Calculated properties

compound  symmetry  case  functional  computed band gap [eV]  experimental value
In2AsSb  P4mm  started as Pmm2  HSE06  0.00  InAs0.50Sb0.50 (alloy, zinc blende, F-43m): band gap = 0.11 eV (film, 5 K, magneto-infrared transmission)